Computed values

Task: estimate the r2SCAN result for Ba2SrLa3Ca6 (#107) (+3% (110) biaxial strain).
Answer: theoretical band gap 0.0 eV

Q: What does r2SCAN give for H4PbNCl3 (#146)?
A: The static dielectric constant is 16.

Task: estimate the r2SCAN result for YLuCuO2 (#107).
Answer: theoretical band gap 0.0 eV

Q: What does r2SCAN give for Ti4AgAl3 (#139)?
A: The phonon-limited resistivity at 300 K is 30 μΩ cm.

Task: estimate the BEEF-vdW result for BiAsSe (#12) (under 1.5 GPa pressure).
Answer: lowest optical phonon at the zone centre (negative if imaginary) -35.59 cm⁻¹

Q: What does r2SCAN+rVV10 give for MoO3-II (P21/m) (+1.5% uniaxial strain along [001])?
A: The longest distance from O to its first shell of neighbours is 1.937 Å and the mean transverse strain is -0.152 %.

Q: What does r2SCAN give for Ti6AgTe2 (#189)?
A: The volume is 18 Å³/atom.

Task: estimate the HSE06 result for Zr2ZnIn (#47).
Answer: volume 20 Å³/atom

Task: estimate the GW (G0W0 from r2SCAN) result for Al6P2AsSb3 (#156).
Answer: theoretical smallest direct gap 1.384 eV

Task: estimate the PBEsol result for Zn3Al2S5Se (#146) (-1.5% (0001) biaxial strain).
Answer: energy relative to the unstrained cell 2.968 meV/atom and mean in-plane stress, positive in tension -1.563 GPa

Task: estimate the PET-OMat-S+D3(BJ) (machine-learned potential) result for AgCuIn2Te4 (#82) (under 4 GPa pressure) (remark: without LO-TO splitting).
Answer: highest zone-center phonon frequency 202 cm-1

Task: estimate the r2SCAN result for Pb2CdS2Se (#8) (+1% (001) biaxial strain).
Answer: lattice constant a 17.90 Å, lattice constant b 4.300 Å, lattice constant c 4.370 Å, density 6.822 g/cm³, mean distance to the nearest neighbour 2.679 Å and shortest distance from Pb to its first shell of neighbours 2.760 Å

Task: estimate the PET-OMat-S (machine-learned potential) result for wurtzite magnesium selenide (#186) (-0.75% (11-20) biaxial strain).
Answer: energy relative to the unstrained cell 0.551 meV/atom and mean in-plane stress, positive in tension -0.444 GPa

Q: What does PBEsol give for Sr2AuO2Br (#166)?
A: The shear modulus (Hill average) is 17.94 GPa, the Young's modulus (Hill average) is 48.30 GPa, the elastic constant C11 is 83.02 GPa, the elastic constant C12 is 44.90 GPa and the elastic constant C13 is 33.05 GPa.

Task: estimate the PET-MAD-S 1.6 (machine-learned potential) result for InAl3N2As2 (P3m1) (at 10 GPa).
Answer: lowest optical phonon at the zone centre (negative if imaginary) 51.22 cm⁻¹

Task: estimate the r2SCAN result for SnGe5Si2 (#156) (remark: metallic, and in good metals electrons carry most of the heat; the lattice part leaves out scattering by electrons, so may be too high).
Answer: lowest optical phonon at the zone centre (negative if imaginary) 45.91 cm⁻¹, mean lattice thermal conductivity at 300 K 29.24 W/(m K), lattice thermal conductivity across the c axis at 300 K 34.78 W/(m K), lattice thermal conductivity along the c axis at 300 K 18.16 W/(m K) and mean lattice thermal conductivity at 300 K with a single isotope of each element 32.55 W/(m K)

Q: What does HSE06 give for Ir3Si2 (#164) (remark: doubtful: it includes the strain energy of another functional's geometry)?
A: The formation energy is -0.8 eV/atom.

Q: What does PET-OMat-S (machine-learned potential) give for Ta2Ru2CN (#6)?
A: The lowest optical phonon at the zone centre (negative if imaginary) is 90.26 cm⁻¹.

Q: What does PBEsol give for alpha-TiAu (+1.6% uniaxial deformation along [001])?
A: The volume is 16 Å³/atom.
Experiment gives unstrained TiAu (Pm-3m) a volume of 17.23 Å³/atom (diffraction).

Q: What does LAK give for hexagonal zirconium monoxide (-0.8% uniaxial deformation along [1-100])?
A: The density of states within about 0.2 eV of the Fermi level is 0.016 states/eV per atom, the energy relative to the unstrained cell is 0.660 meV/atom and the uniaxial stress, positive in tension is -2.423 GPa.

Q: What does rVV10 give for FeCoS2 (#115)?
A: The volume is 16 Å³/atom.

Q: What does rVV10 give for cubic Laves phase LaPt2?
A: The density of states within about 0.2 eV of the Fermi level is 0.430 states/eV per atom.

Q: What does HISS+SOC give for TaNb2Pd6Al3 (#65)?
A: The volume is 15 Å³/atom.

Q: What does PBE0 give for CaZn3O4 (#115)?
A: The theoretical band gap is 3.5 eV.